Simulation summary

Q: What does PET-OMAD-S (machine-learned potential) give for Al6PN5 (P31m)?
A: The average volume per atom is 11.7 Å³ per atom.

Task: estimate the GGA-PBE result for sphalerite-type CdTe (at a pressure of 8 GPa).
Answer: average volume per atom 31.3 Å³ per atom
When CdTe (F-43m) at ambient pressure is measured, the volume is 34.01 Å³/atom (diffraction).

Q: What does GGA-PBEsol give for 3C-SiC (F-43m, cubic)?
A: The average volume per atom is 10.4 Å³ per atom.
In the lab, it shows a volume of 10.35 Å³/atom (diffraction).

Q: What does SevenNet-0 (machine-learned potential) give for NaO3Br (R3m, rhombohedral)?
A: The average volume per atom is 17.2 Å³ per atom.
As measured, NaO3Br (P213) has a volume of 15.09 Å³/atom (diffraction).

Task: estimate the GGA-PBEsol result for argutite (GeO2).
Answer: average volume per atom 9.4 Å³ per atom
As measured, it has a volume of 9.21 Å³/atom (diffraction).

Q: What does PET-OMAD-S (machine-learned potential) give for LiAlSi (P4/nmm, tetragonal)?
A: The average volume per atom is 17.4 Å³ per atom.
Measurements on LiAlSi (F-43m) find a volume of 17.38 Å³/atom (diffraction).

Task: estimate the r²SCAN result for rock-salt LaP.
Answer: average volume per atom 28.0 Å³ per atom
In experiments on LaP (Fm-3m), the volume is 27.18 Å³/atom (diffraction).

Task: estimate the GGA-PBEsol result for Pt4TeS3 (I-42m).
Answer: average volume per atom 20.2 Å³ per atom